Calculated properties

Q: What does BEEF-vdW give for Al5P3Sb2 (space group I-4m2)?
A: The lowest Γ-point phonon frequency excluding acoustic modes (imaginary reported as negative) is 54.15 1/cm.

Task: estimate the PBEsol result for LiYTe2 (space group P3m1).
Answer: atomic volume 30.3 Å³ per atom

Task: estimate the PET-MAD-S 1.6 (machine-learned potential) result for Ca4Se3Te (space group I4/mmm) (remark: without LO-TO splitting).
Answer: highest-frequency Γ mode without LO–TO splitting 226 1/cm

Q: What does PET-OMat-S (machine-learned potential) give for ScPtAg (space group I4mm)?
A: The atomic volume is 18.1 Å³ per atom.

Q: What does BLYP give for Ti4Pd (space group I4/mmm) (remark: doubtful: it includes the strain energy of another functional's geometry)?
A: The formation energy is -0.23 eV/atom.

Task: estimate the r2SCAN result for BaSeO4 (space group I4_1/amd).
Answer: theoretical smallest valence-to-conduction band gap at the same k-point 4.685 eV

Q: What does HSE06+D3(BJ) give for Ti4S5Te3 (space group P3m1) (remark: doubtful: it includes the strain energy of another functional's geometry)?
A: The formation energy is -1.21 eV/atom.

Q: What does MS2 give for TaRe (space group Pm-3m)?
A: The atomic volume is 15.9 Å³ per atom.

Q: What does MACE-MPA-0 (machine-learned potential) give for Na2SbInTe4 (space group P2/m)?
A: The formation energy is -0.52 eV/atom.

Q: What does PET-MAD-S 1.6 (machine-learned potential) give for BiAlF6 (space group R-3) (12 GPa)?
A: The atomic volume is 11.1 Å³ per atom.

Q: What does HSE06 give for delta′-Ti2N?
A: The atomic volume is 12.4 Å³ per atom.
Measurements on it find a volume of 12.58 Å³/atom (diffraction).

Task: estimate the PBEsol+D3(BJ) result for Al4Pb (space group I4/m).
Answer: atomic volume 19.0 Å³ per atom

Q: What does SevenNet-0 (machine-learned potential) give for MoHfFeAl (space group P4mm)?
A: The atomic volume is 16.0 Å³ per atom.

Task: estimate the HSE06 result for NbW (space group Cmm2).
Answer: electronic density of states near the Fermi level (within about 0.2 eV) 0.613 states/eV per atom

Task: estimate the HSE06 result for LiBaSeH (space group P4/nmm).
Answer: CBM effective mass 0.40 m_e

Task: estimate the B1WC result for FrRb2Ag3Bi2 (space group R-3m).
Answer: atomic volume 35.1 Å³ per atom

Task: estimate the r2SCAN result for SnSi2O6 (space group Ima2).
Answer: atomic volume 14.8 Å³ per atom

Q: What does r2SCAN give for Ti4AsSiN2 (space group P-6m2)?
A: The crystal density is 5.312 g/cc, the nearest-neighbor distance averaged over all atoms is 2.237 Å, the unit cell dimension a is 3.092 Å, the cell parameter along the c axis is 12.17 Å and the ⟨d⟩ from the As site to its 12 NNs is 2.838 Å.

Q: What does HSE06 give for Ag2CdZrSe2Te2 (space group Fmm2)?
A: The atomic volume is 31.1 Å³ per atom.

Q: What does optB88-vdW give for Cs4OBrI (space group I4mm)?
A: The formation energy is -1.87 eV/atom.

Q: What does r2SCAN give for BaCuZnSn (space group R3m)?
A: The lowest Γ-point phonon frequency excluding acoustic modes (imaginary reported as negative) is 59.00 1/cm.

Q: What does PBEsol give for MgInAlO4 (space group R3m) (+2% uniaxial strain parallel to [0001])?
A: The atomic volume is 11.3 Å³ per atom.

Q: What does PBEsol0 give for bct Si (space group I4/mmm)?
A: The theoretical smallest valence-to-conduction band gap at the same k-point is 1.560 eV.
In the lab, Si (Fd-3m) shows a smallest direct gap of 3.48 eV.

Task: estimate the PBEsol result for HgZnTe2 (space group R3m) (remark: without LO-TO splitting).
Answer: highest-frequency Γ mode without LO–TO splitting 183 1/cm

Q: What does PBEsol give for Sc4Ir2Pt (space group R-3m)?
A: The formation energy is -0.97 eV/atom.

Task: estimate the PBEsol result for Ti2SiSb3 (space group P-4m2).
Answer: bulk modulus B0 106 GPa

Q: What does HSE06+BSE give for BaMg2O3 (space group Immm) (2 GPa)?
A: The lowest direct exciton binding energy is 0.532 eV and the n_BSE(589 nm) is 2.014.

Task: estimate the HSE06 result for ZrSnO4 (space group C2/c).
Answer: theoretical VBM–CBM gap 5.03 eV

Q: What does GFN1-xTB (tight binding) give for Bi3AsTe6 (space group R3m)?
A: The atomic volume is 28.8 Å³ per atom.

Task: estimate the rVV10 result for Mg2PbSiP4 (space group I-4).
Answer: hole effective mass (harmonic mean over directions) 0.274 m_e, G_Hill 27.61 GPa, E_VRH 71.55 GPa, single-crystal elastic constant C11 85.45 GPa and single-crystal elastic constant C12 44.79 GPa

Q: What does SevenNet-l3i5 (machine-learned potential) give for CoPt2Ni (space group P2/m) (-1.2% biaxial strain in the (001) plane) (remark: without LO-TO splitting)?
A: The highest-frequency Γ mode without LO–TO splitting is 284 1/cm.

Task: estimate the evGW0@r2SCAN result for Na2Li2SSe (space group P4mm).
Answer: theoretical smallest valence-to-conduction band gap at the same k-point 4.843 eV